{"formula": "cadmium phosphide CdP2", "sg": "Pna2_1, no. 33", "xc": "DFT-r2SCAN", "a-axis lattice constant [Å]": 9.931, "unit-cell edge length b [Å]": 5.434, "c lattice constant [Å]": 5.202, "experiment": "a = 9.9, b = 5.408, c = 5.171 Å (diffraction, on the paper's own axes)"}
{"formula": "Ag5Se2S", "sg": "Imm2, no. 44", "xc": "DFT-PBEsol", "a-axis lattice constant [Å]": 4.378, "unit-cell edge length b [Å]": 12.39, "c lattice constant [Å]": 6.105, "volumetric mass density [g/cm³]": 7.312, "mean NN distance [Å]": 2.583, "closest atom–atom distance [Å]": 2.463}